IrLaP (I4_1md) / r2SCAN, quasi-harmonic to first order / average linear CTE at 300 K (r2SCAN): 8.5 ×10⁻⁶ K⁻¹ / linear thermal expansivity α averaged from 300 K to 1000 K using the r2SCAN meta-GGA: 9.0 ×10⁻⁶ K⁻¹ / r2SCAN Grüneisen parameter γ at 300 K: 1.78 / r2SCAN thermal pressure coefficient at 300 K: 3.42 MPa/K
CuIn2Sm (Cmcm) / r2SCAN, quasi-harmonic to first order / average linear CTE at 300 K (r2SCAN): 16.49 ×10⁻⁶ K⁻¹ / linear thermal expansivity α averaged from 300 K to 1000 K using the r2SCAN meta-GGA: 16.9 ×10⁻⁶ K⁻¹ / r2SCAN Grüneisen parameter γ at 300 K: 1.95 / r2SCAN thermal pressure coefficient at 300 K: 3.62 MPa/K
SrPrCoO4 (I4mm) / r2SCAN, quasi-harmonic to first order / average linear CTE at 300 K (r2SCAN): 9.4 ×10⁻⁶ K⁻¹ / linear thermal expansivity α averaged from 300 K to 1000 K using the r2SCAN meta-GGA: 10.8 ×10⁻⁶ K⁻¹ / r2SCAN Grüneisen parameter γ at 300 K: 1.71 / r2SCAN thermal pressure coefficient at 300 K: 4.56 MPa/K
NiSc3Si3 (C2/m) / r2SCAN, quasi-harmonic to first order / average linear CTE at 300 K (r2SCAN): 9.7 ×10⁻⁶ K⁻¹ / linear thermal expansivity α averaged from 300 K to 1000 K using the r2SCAN meta-GGA: 10.7 ×10⁻⁶ K⁻¹ / r2SCAN Grüneisen parameter γ at 300 K: 1.52 / r2SCAN thermal pressure coefficient at 300 K: 3.38 MPa/K
ordered Mg2Ge0.5Si0.5 (R-3m) / r2SCAN, quasi-harmonic to first order / average linear CTE at 300 K (r2SCAN): 14.5 ×10⁻⁶ K⁻¹ / linear thermal expansivity α averaged from 300 K to 1000 K using the r2SCAN meta-GGA: 15.5 ×10⁻⁶ K⁻¹ / r2SCAN Grüneisen parameter γ at 300 K: 1.38 / r2SCAN thermal pressure coefficient at 300 K: 2.42 MPa/K / linear thermal expansion coefficient along the a axis at 300 K (r2SCAN): 14.5 ×10⁻⁶ K⁻¹ / linear thermal expansion coefficient along the b axis at 300 K (r2SCAN): 14.5 ×10⁻⁶ K⁻¹
Ba2Cu3O7Y (Pmmm) / r2SCAN, quasi-harmonic to first order / average linear CTE at 300 K (r2SCAN): 14.4 ×10⁻⁶ K⁻¹ / linear thermal expansivity α averaged from 300 K to 1000 K using the r2SCAN meta-GGA: 15.7 ×10⁻⁶ K⁻¹ / r2SCAN Grüneisen parameter γ at 300 K: 1.84 / r2SCAN thermal pressure coefficient at 300 K: 4.91 MPa/K; vs measured: linear thermal expansion coefficient 11.43 10⁻⁶/K (ceramic, 300 K), Grüneisen parameter 3.1 (average value)
MgPRu2 (Cmcm) / r2SCAN, quasi-harmonic to first order / average linear CTE at 300 K (r2SCAN): 8.6 ×10⁻⁶ K⁻¹ / linear thermal expansivity α averaged from 300 K to 1000 K using the r2SCAN meta-GGA: 9.6 ×10⁻⁶ K⁻¹ / r2SCAN Grüneisen parameter γ at 300 K: 1.50 / r2SCAN thermal pressure coefficient at 300 K: 3.84 MPa/K
CaF2 (Fm-3m) / r2SCAN, quasi-harmonic to first order / average linear CTE at 300 K (r2SCAN): 18.4 ×10⁻⁶ K⁻¹ / r2SCAN Grüneisen parameter γ at 300 K: 1.77 / r2SCAN thermal pressure coefficient at 300 K: 4.75 MPa/K; vs measured: linear thermal expansion coefficient 19.5 10⁻⁶/K, Grüneisen parameter 1.839 (fluorite, 295.5 K, pulse ultrasonic)
Al / r2SCAN, quasi-harmonic to first order / average linear CTE at 300 K (r2SCAN): 17.05 ×10⁻⁶ K⁻¹ / linear thermal expansivity α averaged from 300 K to 1000 K using the r2SCAN meta-GGA: 18.5 ×10⁻⁶ K⁻¹ / r2SCAN Grüneisen parameter γ at 300 K: 1.94 / r2SCAN thermal pressure coefficient at 300 K: 4.56 MPa/K; vs measured: linear thermal expansion coefficient 23 10⁻⁶/K (sheet), Grüneisen parameter 2.22 (298 K, from compiled expansion)
KNb3O8 (P2_1/c) / r2SCAN, quasi-harmonic to first order / average linear CTE at 300 K (r2SCAN): 9.2 ×10⁻⁶ K⁻¹ / linear thermal expansivity α averaged from 300 K to 1000 K using the r2SCAN meta-GGA: 10.1 ×10⁻⁶ K⁻¹ / r2SCAN Grüneisen parameter γ at 300 K: 0.83 / r2SCAN thermal pressure coefficient at 300 K: 1.97 MPa/K
Ba4Au3Si20 (Pm-3n) / r2SCAN, quasi-harmonic to first order / average linear CTE at 300 K (r2SCAN): 8.88 ×10⁻⁶ K⁻¹ / linear thermal expansivity α averaged from 300 K to 1000 K using the r2SCAN meta-GGA: 9.8 ×10⁻⁶ K⁻¹ / r2SCAN Grüneisen parameter γ at 300 K: 1.29 / r2SCAN thermal pressure coefficient at 300 K: 2.22 MPa/K
ordered Mg0.25Zn0.75Se (I-42m) / r2SCAN, quasi-harmonic to first order / average linear CTE at 300 K (r2SCAN): 7.4 ×10⁻⁶ K⁻¹ / linear thermal expansivity α averaged from 300 K to 1000 K using the r2SCAN meta-GGA: 8.0 ×10⁻⁶ K⁻¹ / r2SCAN Grüneisen parameter γ at 300 K: 0.81 / r2SCAN thermal pressure coefficient at 300 K: 1.33 MPa/K